orthorhombic Zr2Ti4GeAs2 (Amm2), 3 GPa / BEEF-vdW / average DOS within approximately ±0.2 eV of the Fermi level 0.520 states/eV per atom
orthorhombic Sc4BiSe3 (Pmmm), +2.4% strain applied along the [010] axis / PBEsol / average DOS within approximately ±0.2 eV of the Fermi level 0.556 states/eV per atom / E_strained − E_unstrained 6.166 meV atom⁻¹ / uniaxial stress σ (positive in tension) 3.873 GPa
tetragonal Hf2Ir2Co2InSn (P-4m2) / PBEsol / formation energy per atom -0.52 eV/atom
tetragonal GdSc2ZnN (P4/mmm) / LDA+U+SOC / average DOS within approximately ±0.2 eV of the Fermi level 0.791 states/eV per atom / largest atomic spin magnetic moment 6.913 Bohr magnetons / highest atom-resolved orbital moment m_L in absolute value 0.002 Bohr magnetons
AuCu2Sn4 (R-3m) / PET-OMat-S (machine-learned potential) / compression modulus 69 GPa
cubic NaAg3TiTe4 (P-43m) / SevenNet-l3i5 (machine-learned potential) / minimum optical phonon frequency ω_min at the Γ point (imaginary modes negative) 18.03 cm^-1
CaAgTeF (P4/nmm), -1% uniaxial strain along [001] / HSE06 / computed band gap 2.18 eV
triclinic CsSe3 (P-1), +2.4% strain applied along the [001] axis / r2SCAN / m_e* 1.06 m_0
Mn4FeRu3Ni4In4 (P-43m) / MACE-MPA-0 (machine-learned potential) / minimum optical phonon frequency ω_min at the Γ point (imaginary modes negative) 55.23 cm^-1
tetragonal TiMoN (I4_1md), +1% strain applied along the [110] axis / r2SCAN / average Poisson strain -0.349 %
cubic Na2O (sodium monoxide) (Fd-3m), biaxially strained by +2% in the (111) plane / r2SCAN0 / mean atomic volume 41.1 Å3/atom; vs expt.: unstrained Na2O (Fm-3m): volume = 14.25 Å³/atom (diffraction)
orthorhombic Ag2Cu7 (Immm) / PBEsol (remark: without LO-TO splitting) / maximum zone-center phonon frequency (no LO-TO splitting) 252 cm^-1